First-principles data

| Compound | Space group | Method | E_form [eV/atom] | measured |
|---|---|---|---|---|
| Chevrel-phase Mo₃Te₄ | - | r2SCAN+rVV10 | -0.29 | - |
| trigonal CdMg₁₇S₁₈Se₁₈Zn₁₈ | No. 156 | r2SCANh | -1.26 | - |
| L21 Co₂GeMn | - | r²SCAN | -0.27 | formation enthalpy -127 kJ/mol (give or take 0.031, at 298 K, by direct synthesis calorimetry) |
| monoclinic Ag₁₆Cd₇MgS₃₂Si₈ | No. 8 | r2SCANh | -0.64 | - |
| ScWO4 | P-1 | r2SCAN+U | -2.90 | - |
| monoclinic calcium monoaluminate | No. 14 | HSEsol | -3.23 | formation enthalpy -2327 kJ/mol, or -3.445 eV/atom (298 K) |
| orthorhombic Rh₅Sn₃ | No. 55 | r²SCAN | -0.40 | - |
| rhombohedral Co₁₅Fe₂Y₂ | No. 166 | r²SCAN | -0.09 | - |
| orthorhombic GeNiTb | No. 62 | r²SCAN | -0.84 | - |
| weberite-type calcium pyroantimonate | - | r²SCAN | -2.35 | - |
| trigonal AsInTe₂Zn₂ | No. 156 | r²SCAN | -0.50 | - |
| AgCd2GaSe4 | Cm | r2SCAN+rVV10 | -0.57 | - |
| rhombohedral AuIn₄Pt₂ | No. 166 | r²SCAN | -0.50 | - |
| chalcopyrite silver aluminum disulfide | - | HSE06+D3 | -0.88 | - |
| hexagonal LiMg₁₅ | No. 187 | r²SCAN | -0.01 | - |
| perovskite sodium metaantimonate | No. 62 | HSE06 | -1.57 | - |